DFT results

- rorisite (CaFCl) (P4/nmm), -3% biaxial strain in the (001) plane: PET-OMat-S (machine-learned potential) energy relative to the unstrained cell 6.043 meV/atom, mean in-plane stress, positive in tension -1.200 GPa
- rock-salt CaSe (Fm-3m), +1.2% biaxial strain in the (001) plane: hybrid DFT (HSE06) calculated smallest direct gap 4.083 eV; vs lab value: unstrained CaSe (Fm-3m): smallest direct gap 4.9 eV (at an unstated temperature)
- HfSiC2 (P-4m2), -2% biaxial strain in the (001) plane: DFT-PBE calculated band gap 0.00 eV
- BaCu₂S₂ (I4/mmm), +3% biaxial strain in the (001) plane: DFT-PBEsol lattice constant a 3.954 Å, lattice constant c 12.09 Å, density 5.773 g/cm³, mean distance to the nearest neighbour 2.557 Å, shortest distance from Ba to its first shell of neighbours 3.273 Å, longest distance from Ba to its first shell of neighbours 3.273 Å; vs lab value: unstrained BaCu2S2 (I4/mmm): a = 3.91 Å
- rhombohedral bismuth, at 1 GPa: PET-OMAD-S (machine-learned potential) bulk modulus 39 GPa; vs lab value: Bi (R-3m) at ambient pressure: bulk modulus 31.5 GPa (300 K)
- hcp cadmium (P6₃/mmc): DFT-PBEsol density 8.933 g/cm³, mean distance to the nearest neighbour 2.969 Å, lattice constant a 2.969 Å, lattice constant c 5.474 Å, mean distance from the Cd site to its 12 nearest neighbours 3.099 Å; vs lab value: density 8.65 g/cm³ (hexagonal, 298 K), a = 2.97, c = 5.61 Å (hcp, 298 K)
- Na₂LiRh₃O₆ (C2/m): DFT-PBEsol shear modulus (Hill average) 65.18 GPa, Young's modulus (Hill average) 167.3 GPa, highest zone-centre vibration of the computed cell 557.6 cm⁻¹, energy of mixing from NaRhO2 and LiRhO2 in the R-3m structure 14.66 meV/atom, Poisson's ratio (Hill average) 0.283, longitudinal speed of sound in a polycrystal 5.924 km/s
- NbW3 (P4/mmm): PET-MAD-S 1.6 (machine-learned potential) volume 16.4 Å³/atom
- Cu₂RhAg (P3m1): DFT (r2SCAN) lowest optical phonon at the zone centre (negative if imaginary) 62.82 cm⁻¹
- ordered Hf₀.₅Zr₀.₅N (R3m): DFT-PBEsol elastic Debye temperature 427.6 K
- Ga2AlP3 (P3m1): PET-MAD-S 1.6 (machine-learned potential) energy of formation -0.59 eV/atom
- La₂O₂Te (lanthanum oxytelluride) (I4/mmm), +3% biaxial strain in the (001) plane: HSE06@PBE calculated smallest direct gap 3.296 eV
- NaCl-type strontium sulfide, +4.5% biaxial strain in the (111) plane: PET-MAD-S 1.6+D3(BJ) (machine-learned potential) mean lattice thermal conductivity at 300 K 7.882 W/(m K), lattice thermal conductivity across the c axis at 300 K 7.915 W/(m K), lattice thermal conductivity along the c axis at 300 K 7.816 W/(m K), mean lattice thermal conductivity at 300 K with a single isotope of each element 7.924 W/(m K)
- hexagonal close-packed silver, +1% uniaxial strain along [1-100]: DFT-PBEsol phonon-limited resistivity at 300 K 2.0 μΩ cm; vs lab value: unstrained Ag (Fm-3m): resistivity 1.59 μΩ cm (bulk)
- bcc potassium, at 6 GPa: DFT-PBE elastic constant C44 6.22 GPa, Poisson's ratio (Hill average) 0.430, longitudinal speed of sound in a polycrystal 4.049 km/s, transverse speed of sound in a polycrystal 1.420 km/s, elastic Debye temperature 139.3 K; vs lab value: K (Im-3m) at ambient pressure: longitudinal speed of sound 2.47 km/s (293 K); K (bcc, Im-3m) at ambient pressure: Poisson's ratio 0.35, Debye temperature 91 K; K (cubic, Im-3m) at ambient pressure: C44 1.88 GPa (single crystal, 295 K), transverse speed of sound 1.12 km/s (0 K)
- ordered Sn₀.₂₅Si₀.₇₅ (P3m1), -1% biaxial strain in the (0001) plane: DFT (r2SCAN) energy relative to the unstrained cell 2.751 meV/atom, mean in-plane stress, positive in tension -1.920 GPa